Calculations on a free-standing 2D crystal of HfSSe with DFT (r2SCAN) yield a calculated maximum bandgap in the neighbourhood of the Fermi energy of 0.953 eV and a calculated HOMO-LUMO energy gap ΔEHL of 0.953 eV. Calculations on orthorhombic TaW (space group Imma, #74) with DFT-PBE yield a unit cell dimension a of 3.234 Å, a b of 4.562 Å, a c-axis length of 9.266 Å, a density of 17.73 g/cm3, a mean nearest-neighbour distance of 2.773 Å and a minimum atomic pair distance r_min of 2.748 Å. With DFT-PBE, we obtain for the (010) surface plane of orthorhombic Fe2GaN3 (space group Imm2, #44) (film thickness 9.4 Å) (remark: doubtful) a mean nearest-neighbour distance of 1.804 Å, a z_max − z_min of the slab's atomic positions of 8.367 Å and a minimum atomic pair distance r_min of 1.712 Å. Calculations on the (100) surface of beta-tin-type InSb (space group I-4m2) (17.9 Å film) with DFT-PBE yield a N(EF) of 0.510 states/eV per atom. With PET-MAD-S 1.6+D3(BJ) (machine-learned potential), we obtain for the (110) surface plane of tetragonal SrCaSbI (space group P4/mmm, #123) (film thickness 16.5 Å) a surface energy of 0.38 J m-2. In the lab, MoS2 (2H monolayer, P63/mmc) shows an ionisation energy of 6.02 eV (monolayer, UPS). With HSE06@PBE, we obtain for a free-standing 2D crystal of 3R-MoS2 (space group R3m, #160) (3-layer stack) (remark: doubtful) an IP of 5.55 eV. When MgZnO2 (alloy, P63mc) is measured, the band gap is 4.5 eV (film). Calculations on trigonal MgZnO2 (space group P3m1, #156) with HSE06+D3(BJ) yield a calculated Eg (direct) of 3.393 eV. With DFT-PBEsol, we obtain for tetragonal MgZn3O4 (space group I-42m, #121) a unit cell dimension a of 4.559 Å and a c-axis length of 9.117 Å. With r²SCAN+rVV10, we obtain for the (0001) surface plane of geikielite (MgTiO3) (film thickness 13.9 Å) a CBM depth below vacuum of 1.98 eV. With PBE+D3, we obtain for ilmenite ZnSnO3 (remark: doubtful: it includes the strain energy of another functional's geometry) an E_f of -1.51 eV atom⁻¹. Calculations on trigonal PtCdAl2 (space group P-3m1, #164) with DFT-PBEsol yield a V/N of 19.7 Å3/atom. Calculations on a neutral Si vacancy (site 3 of 3) in rhombohedral ZrSi5C6 (space group R3, #146) (24 atoms per supercell) with DFT-PBE (remark: doubtful: the moment doesn't fit the electron count, so bands are partly filled on this k-mesh) yield a total spin moment per cell of 1.842 μ_B and a highest spin magnetic moment among all atomic sites of 0.193 μ_B. Calculations on a free-standing 2D crystal of BiSbSTe2 with vdW-DF2 yield an electron effective mass of 0.11 m₀. Measurements on TiOBr (Pmmn) find a = 3.485 Å (short in-plane axis, on the paper's own axes) and a density of 4.22 g/cm³ (293 K, pycnometry). With r²SCAN+rVV10, we obtain for TiOBr (space group Pmmn) a unit cell dimension a of 3.363 Å, a b of 4.005 Å, a c-axis length of 7.962 Å, a density of 4.453 g/cm3, a mean nearest-neighbour distance of 2.193 Å and an average interlayer spacing of 7.962 Å. Calculations on cubic FeCo2Si (space group Fm-3m, #225) with DFT-PBE yield a calculated electronic band gap of 0.00 eV. With MS2, we obtain for a neutral Pt vacancy in Pt (space group Fm-3m) (27-atom cell) an electronic DOS in a window of about ±0.4 eV centered on the Fermi energy of 1.424 states/eV per atom. With PBE+D3(BJ), we obtain for a free-standing 2D crystal of monoclinic Sn2PtS2Se4 (space group Cm, #8) (1-layer slab) an E_f of -0.32 eV atom⁻¹. With DFT-PBEsol, we obtain for a neutral Ga vacancy (site 1 of 2) in InGa2AlP4 (space group Cm) (32-atom cell, from the pure elements) a defect formation energy of 3.99 eV. With PW91, we obtain for neutral Sb on the As site in tetragonal In5As4Sb (space group I-4, #82) (30-atom simulation cell, with respect to the elemental phases) (remark: doubtful: it includes the strain energy of another functional's geometry) a defect formation energy of 0.41 eV. Calculations on Zn2SSe (space group P3m1) with DFT-PBEsol yield a unit cell dimension a of 3.875 Å and a c-axis length of 6.371 Å. With DFT-PBEsol, we obtain for a neutral Co vacancy in tetragonal MnFeCoNi5 (space group P4/mmm, #123) (32 atoms per supercell) an electronic DOS in a window of about ±0.4 eV centered on the Fermi energy of 0.951 states/eV per atom, a spin polarisation near the Fermi level of -17.58 %, a total spin moment per cell of 40.08 μ_B and a highest spin magnetic moment among all atomic sites of 3.066 μ_B. Calculations on a free-standing 2D crystal of monoclinic WSeS (space group C2/m, #12) (3-layer stack) with rev-vdW-DF2 yield a cleavage energy Ecl of 0.39 J m-2. With DFT-PBE, we obtain for trigonal HfSiC2 (space group P3m1, #156) an E_f of -0.11 eV atom⁻¹. Calculations on monoclinic LiAgF4 (space group P21/c, #14) with DFT-PBEsol yield a V/N of 13.4 Å3/atom.